Computed values

* (11-20)-oriented β-Nb2N surface, 7.8 Å film: LDA work function φ 3.81 eV
* MoP2 (space group Cmc21), (010) surface, 5.6 Å film: r²SCAN work function φ 4.99 eV
* (110)-oriented WMoN surface (space group I41md), 7.5 Å film: PBEsol+SOC work function φ 4.34 eV
* (11-20)-oriented InAuNiSn surface (space group P3m1), 4.1 Å film: r²SCAN work function φ 4.42 eV
* (110)-oriented Ta2RuCo surface (space group P4/mmm), 4.3 Å film: r²SCAN work function φ 4.36 eV
* LuH2, (111) film, about 14 Å thick, with N for the outermost H: r2SCAN+D3(BJ) work function φ 6.46 eV
* (11-20)-oriented TlAuP2 surface (space group R3m), 6.1 Å film: r²SCAN work function φ 4.75 eV
* TiSi, thin (100)-oriented layer, about 7 Å thick, with Ta for the outermost Ti: PBEsol work function φ 4.09 eV
* (11-20)-oriented Sn4C3Ge surface (space group R3m), 5.7 Å film: PBE work function φ 4.33 eV
* Ni2GeSi (space group Pmc21), (010) surface, 16.9 Å film: PBE work function φ 4.12 eV
* 3R-NbSe2, ultrathin sheet, 2 layers: rev-vdW-DF2 work function φ 5.74 eV; vs experiment: NbSe2 (P63/mmc): work function 5.9 eV
* Hf2TiN3 (space group Immm), (001) surface, 9.4 Å film: PBE work function φ 3.62 eV
* (110)-oriented ZrVC2 surface (space group P4/mmm), 8.9 Å film: PBEsol work function φ 3.65 eV
* AgIn, (100) film, about 7 Å thick (on the ordered crystal's own axes): PBEsol work function φ 4.28 eV
* ThRu2Ge2 (space group I4/mmm), (100) surface, 6.4 Å film: r2SCAN+D3(BJ)+SOC work function φ 4.16 eV
* (100)-oriented Nb2AsP surface (space group Pmm2), 8.4 Å film: PBEsol work function φ 4.65 eV